We ran DFT-HSE06 on Tl2MgZrS4 (C2/c) and found that its calculated band gap is 1.35 eV.
We ran DFT-r2SCAN on rhombohedral TlSbO3 (R-3, rhombohedral) and found that its calculated band gap is 2.99 eV.
When triclinic vanadium(V) oxide (V2O5) (P1, triclinic) is calculated with DFT-HSE06, the calculated band gap is 2.97 eV. Experiment gives V2O5 (orthorhombic layered (Pmmn)) an optical gap of 2.3 eV (single crystal, 300 K, transmission EELS).
We ran DFT-HSE06 on monoclinic FeSbSe (P21/c, monoclinic) and found that its calculated band gap is 1.17 eV.